Computed values

Ti<sub>2</sub>SnO<sub>6</sub> (space group C222), in the unit cell of Ti<sub>2</sub>GeO<sub>6</sub> by hybrid DFT (HSE06) => calculated band gap 5.37 eV
RhO<sub>2</sub>, atomically thin sheet, biaxially strained in plane by +2% by DFT (r2SCAN) => calculated band gap 0.00 eV
In4TeSe2S (space group Fmm2) by LAK => calculated band gap 0.40 eV
RuCuAl4 (space group Cmmm), -0.5% biaxial strain in the (100) plane by DFT (r2SCAN) => calculated band gap 0.00 eV
SiGe (space group P-6m2) by HSE06@PBE => calculated band gap 0.88 eV [expt.: Si0.5Ge0.5 (alloy, amorphous): optical gap 1.43 eV (film, hydrogenated a-Si,Ge:H, about 50 at.% Ge, magnetron sputtered, Tauc plot)]
ordered SnS<sub>1.5</sub>Se<sub>0.5</sub>, atomically thin sheet, +6% uniaxial strain along the shortest lattice vector by DFT (PBEsol) => calculated band gap 0.97 eV
ordered Mg<sub>0.5</sub>Zn<sub>0.5</sub>O (space group P-4m2), at 15 GPa by DFT (PBEsol) => calculated band gap 2.16 eV [expt.: Mg0.5Zn0.5O (alloy): band gap 4.5 eV (film, metastable solid solution)]
In6Se7 (space group P21/m), +2.4% biaxial strain in the (001) plane, other dimensions held by DFT (PBEsol) => calculated band gap 0.00 eV [expt.: unstrained In6Se7 (P21/m): band gap 0.77 eV (20 K, microtransmittance)]
C (space group Fd-3m) by PBE0 => calculated band gap 6.50 eV [expt.: band gap 5.47 eV (diamond II)]
MgZn<sub>2</sub>O<sub>3</sub> (space group Cmc2<sub>1</sub>) by DFT (PBEsol) => calculated band gap 1.23 eV [expt.: MgZn2O3 (alloy, P63mc): band gap 3.99 eV (film, optical transmission)]
Ag<sub>2</sub>CuAl (space group Cm), Cm ordering, 100% unlike pairs by DFT (r2SCAN) => calculated band gap 0.00 eV
Ge<sub>2</sub>As<sub>2</sub>Te<sub>5</sub> (space group P-3m1), -1% axial strain in the [11-20] direction by HSE06@PBE (remark: doubtful: the step to a band edge, which was taken from another method's bands, may not hold here) => calculated band gap 0.49 eV
ScInAlN<sub>3</sub> (space group I4mm) by DFT-LDA => calculated band gap 0.76 eV
CsCl-type NaBr by HSE06@PBE => calculated band gap 4.10 eV [expt.: NaBr (NaCl structure, Fm-3m): band gap 7.5 eV (approximate value)]
ordered Hf<sub>0.8</sub>Zr<sub>0.2</sub>N (space group I4/mmm), -1% (001) biaxial strain by DFT-LDA => calculated band gap 0.00 eV
YSc<sub>4</sub>InN<sub>6</sub> (space group C2) by hybrid DFT (HSE06) => calculated band gap 1.83 eV
GeSi<sub>11</sub> (space group Cm) by HSE06@PBE => calculated band gap 1.14 eV
cubic SrTiO<sub>3</sub>, -2.4% (110) biaxial strain by DFT (PBE) => calculated band gap 1.76 eV [expt.: unstrained SrTiO3 (cubic perovskite, Pm-3m): band gap 3.3 eV (indirect, approximate)]
ordered Pb<sub>3</sub>SnSe<sub>1.5</sub>Te<sub>2.5</sub> (space group Amm2), -0.5% (001) biaxial strain by DFT (PBEsol) => calculated band gap 0.00 eV
ordered Cs<sub>0.5</sub>K<sub>0.5</sub>AsF<sub>6</sub> (space group P-1) by DFT (r2SCAN) => calculated band gap 6.32 eV
Ga<sub>3</sub>P<sub>2</sub>As (space group P3m1) by HSE06@PBE => calculated band gap 2.04 eV
zinc blende GeC (space group F-43m), -2% (001) biaxial strain by revPBE+D3(BJ) => calculated band gap 1.60 eV
defect chalcopyrite CdGa2Te4 (space group I-4), +2% biaxial strain in the (100) plane, other dimensions held by PW91 => calculated band gap 1.07 eV
tetragonal PbTiO3 (space group P4mm), +1.2% uniaxial strain along [100] by GW (G0W0 from PBE) => calculated band gap 3.57 eV
GeSi<sub>2</sub>N<sub>4</sub> (space group Pm), +2.4% (001) biaxial strain by HSE06@PBE => calculated band gap 4.82 eV
CuCd<sub>4</sub>P<sub>3</sub> (space group P-6m2), at 1 GPa by DFT (PBEsol) => calculated band gap 0.00 eV
gamma-GaSe (space group R3m), +1% biaxial strain in the (0001) plane by PBE+D3(BJ) => calculated band gap 0.54 eV [expt.: unstrained GaSe (R3m): band gap 2.0 eV]
YInGa2O6 (space group P-3m1) by hybrid DFT (HSE06) => calculated band gap 3.57 eV
ordered Sn<sub>0.125</sub>Si<sub>0.875</sub> (space group Pmm2), at 2 GPa by DFT (r2SCAN) => calculated band gap 0.40 eV
Ba2PbOsO6 (space group Fm-3m), at 3 GPa by DFT (r2SCAN) => calculated band gap 0.00 eV
Ca<sub>3</sub>NiReSe<sub>7</sub> (space group I4mm) by DFT (r2SCAN) => calculated band gap 0.00 eV
MnPtGe (space group P42/mmc) by rev-vdW-DF2 => calculated band gap 0.00 eV